DFT results

LaAg2Si2 (lanthanum silver silicide) (space group I4/mmm)
functional: r2SCAN
ρ: 6.89 g/cm³
energy above the convex hull of competing phases: -29 meV/atom
N(EF): 0.24 per eV per atom

Cs2CdZrSe4 (cesium cadmium zirconium selenide) (space group Fddd)
functional: r2SCAN
ρ: 4.28 g/cm³
atomization energy per atom: 3.67 eV atom⁻¹

LuAlWO6 (lutetium aluminum tungsten oxide) (space group P312)
functional: r²SCAN+rVV10
atomic volume: 11.3 Å^3/atom

Li2TlBO3 (space group Pmmn)
functional: r2SCAN
electron density-of-states effective mass: 1.39 m0
effective electron mass mn* in the direction of lowest mass: 0.23 m0
largest principal value of the conduction-band effective mass tensor: 2.49 m0
energy of the next band above the CBM at the same k-point, relative to the CBM: 0.00 eV
hole density-of-states effective mass: 1.31 m0
lowest hole effective mass in any crystal direction: 0.33 m0

YSeF (space group P63/mmc)
functional: r2SCAN
ρ: 4.83 g/cm³
energy above the convex hull of competing phases: 39 meV/atom
atomization energy per atom: 5.68 eV atom⁻¹

LiNbRhAl (space group F-43m)
functional: r2SCAN
high-frequency relative permittivity: 25.00
min. optical phonon freq. (Γ point): 210 cm^-1
highest phonon frequency at Γ with the non-analytical term correction: 460 cm^-1

AcCl3 (space group P63/m), compare: elements
functional: RPBE
RPBE equilibrium volume: 31.40 Å^3/atom
RPBE formation energy: -2.440 eV atom⁻¹
expt.: volume = 28.74 Å³/atom (diffraction)

cesium nonachlorodibismuthate (space group P-3m1)
functional: an optimally tuned hybrid (PBE-based)
tuned fraction of short-range exact exchange: 39.6 %
⟨r²⟩ − ⟨r⟩² of the Wannier function used for tuning: 2.12 Å²

MgP2H4 (space group Pna21)
functional: PBEsol
ρ: 1.09 g/cm³

Lu2YS4 (space group Cmmm)
functional: r2SCAN
lowest of the three principal plasma energies: 3.49 eV
solar absorption efficiency of a flat surface: 61 %
localised surface plasmon Q factor (−ε1/ε2) for 633 nm light: 0.00
reflectance (633 nm): 7 %
light transmittance τv of a layer of thickness 10 nm under daylight illumination: 90 %
difference in reflectivity between polarization directions at a wavelength of 633 nm: 9 points

MgCrMoO4 (magnesium chromium molybdenum oxide) (space group Imma)
functional: r²SCAN+U
largest atom-resolved magnetic moment: 2.46 μ_B
volume magnetization μ0M: 0.00 T
magnetic energy difference ΔE = E_other − EFM (lowest-energy other order): -126 meV per magnetic atom

lithium fluoride (space group P63/mmc)
functional: r2SCAN
total magnetic moment per atom: 0.00 μB/atom

K-Hg-Bi compound KHgBi (space group F-43m)
functional: r2SCAN
total magnetic moment per atom: 0.00 μB/atom

MoSI (space group F-43m)
functional: TASK
computed offset of the lowest direct gap above the band gap from the TASK meta-GGA: 0.14 eV

PbCuScS3 (space group Cmcm)
functional: r2SCAN
high-frequency relative permittivity: 10.22

K-Mg-Pb compound K2MgPb6 (space group P-3m1)
functional: anisotropic Eliashberg theory in PBEsol
anisotropic Eliashberg Tc: 1.9 K

MgHgSe2 (space group P-4m2)
functional: r²SCAN with spin-orbit coupling
r2SCAN valence-band split-off energy: 0.318 eV
r2SCAN spin splitting at the valence band maximum: 5 meV
Rashba spin-orbit coupling strength at the top of the valence band in r2SCAN: 0.32 eV Å
r2SCAN spin splitting at the conduction band minimum: 0.000 meV
r²SCAN conduction-band-edge Rashba constant: 0.10 eV Å

Sr-Sn compound SrSn2 (space group Cmcm)
functional: r²SCAN+rVV10
ρ: 5.56 g/cm³
energy above the convex hull of competing phases: 158 meV/atom
atomization energy per atom: 3.43 eV atom⁻¹
N(EF): 0.54 per eV per atom

Li2ZnF4 (lithium zinc fluoride) (space group R-3)
functional: r2SCAN
total magnetic moment per atom: 0.00 μB/atom

BiInSe2 (bismuth indium selenide) (space group R-3m)
functional: r2SCAN
total magnetic moment per atom: 0.00 μB/atom

Li-Sr-Bi compound Li4SrBi2 (space group P63/mmc), temperature: 600, bands: hse06, doping: 20
functional: r²SCAN's bands fitted to HSE06's (with spin-orbit coupling)
Eg used (HSE06+SOC, < 0 for band overlap): 0.30 eV

ThIrP (thorium iridium phosphide) (space group P-6m2)
functional: r²SCAN, for the best-conducting or the mean polarisation
lowest plasmon excitation energy (polarization-averaged or polarized along the best-conducting direction): 15.89 eV

K3V3O14As2 (space group P31m)
functional: r²SCAN, of the electrons alone, at long wavelengths
optical refractive index: 1.891
optical anisotropy Δn: 0.394

β-Li3PO4 (space group Pmn21)
functional: r²SCAN+rVV10
εs: 5.2

CrB-type niobium monoboride
functional: r²SCAN+rVV10
formation energy per atom: -0.87 eV atom⁻¹

Ti-Mn-Be compound Ti2MnBe (space group Fm-3m)
functional: r2SCAN
total magnetic moment per atom: 0.00 μB/atom

Mg-Cu-Ag compound Mg5CuAg3 (space group P-31m)
functional: r2SCAN
atomic volume: 17.8 Å^3/atom

lutetium sesquioxide (space group R-3c)
functional: r2SCAN
bulk modulus K: 165 GPa
expt.: Lu2O3 (Mn2O3 type, Ia-3): bulk modulus = 138.96 GPa (polycrystal, 293 K, isothermal, 96% dense, resonance)

Cd4Pd2MgCa2Na (space group P4/mbm)
functional: r2SCAN
formation energy per atom: -0.44 eV atom⁻¹

PtBi2 (space group Fm-3m)
functional: PBEsol
computed electronic band gap: 0.00 eV
expt.: PtBi2 (Pa-3): band gap = 0 eV (a metal, no gap)

Li4Ba3SrF12 (lithium barium strontium fluoride) (space group Im-3m)
functional: r2SCAN
high-frequency relative permittivity: 2.46
min. optical phonon freq.: 66 cm^-1
highest phonon frequency at Γ with the non-analytical term correction: 518 cm^-1

CsPCl6 (space group R-3)
functional: r²SCAN+rVV10
computed direct gap Eg^dir: 2.40 eV